With DFT-PBE, we obtain for Cs2AgInCl6 double perovskite a lattice constant a of 10.664 Å. Measurements on it find a = 10.47 Å (cubic double perovskite (elpasolite), 300 K, powder XRD).
Calculations on monoclinic La2O2(SO4) [#15] with BLYP yield a volume of 14.6 Å³ per atom.
Calculations on YAl2 [Fd-3m] with DFT-PBEsol yield a lattice constant a of 7.813 Å. As measured, it has a = 7.863 Å (powder XRD).
With r2SCAN+D4, we obtain for 1T-TiS2 a formation energy of -1.52 eV per atom. As measured, it has a formation enthalpy of -97.3 kcal/mol, or -1.41 eV/atom (α, 298 K).